Simulation summary

Cd$_{4}$S$_{3}$Se (R3m, #160), Ga$_{\mathrm{Cd}}$ defect (site 1 of 8), 1 of 24 replaced | r2SCAN meta-GGA (remark: doubtful: the cell, or its vacuum, may be too small for this result) | theoretical largest eigenvalue gap in the neighborhood of the Fermi level: 0.827 eV
F$_{2}$O$_{2}$Pd (P$\bar{1}$, #2), v$_{\mathrm{F}}$[0] defect (site 2 of 2), calculated in a cell of 30 atoms | HSE06 hybrid DFT | theoretical largest eigenvalue gap in the neighborhood of the Fermi level: 1.522 eV | theoretical occupied-unoccupied gap: 1.522 eV | M$_{tot}$ per cell: 1 Bohr magnetons | largest on-site spin moment: 0.661 Bohr magnetons
AlAs$_{2}$In$_{3}$P$_{2}$ (Cmm2, #35), S$_{\mathrm{As}}$ defect, 1 of 8 replaced | DFT (PBEsol) | theoretical largest eigenvalue gap in the neighborhood of the Fermi level: 0.528 eV | theoretical occupied-unoccupied gap: 0.000 eV
Cd$_{5}$S$_{4}$Se$_{3}$Zn$_{2}$ (R3m, #160), v$_{\mathrm{Se}}$[0] defect (site 3 of 3), calculated in a cell of 42 atoms | HSE12 | theoretical largest eigenvalue gap in the neighborhood of the Fermi level: 1.976 eV | theoretical occupied-unoccupied gap: 1.976 eV
K3VO8 (I-42m), Ti substituting for V, 1 in 4 | DD-PBE0 (remark: doubtful) | theoretical largest eigenvalue gap in the neighborhood of the Fermi level: 2.711 eV
vanadium pentoxide (V$_{2}$O$_{5}$) (Fdd2, #43) | DFT-LDA | theoretical largest eigenvalue gap in the neighborhood of the Fermi level: 2.750 eV | theoretical occupied-unoccupied gap: 2.750 eV; vs expt.: V2O5 (Pmmn): band gap 2.23 eV
As$_{3}$In$_{5}$P$_{2}$ (F222, #22) | r²SCAN+D3(BJ) | theoretical largest eigenvalue gap in the neighborhood of the Fermi level: 0.419 eV | theoretical occupied-unoccupied gap: 0.419 eV; vs expt.: As3In5P2 (alloy, F-43m): band gap 0.79 eV (film, 77 K, photoluminescence)
Al$_{6}$AsNP$_{4}$ (Pm, #6) | HSE06 hybrid DFT | theoretical largest eigenvalue gap in the neighborhood of the Fermi level: 0.910 eV | theoretical occupied-unoccupied gap: 0.910 eV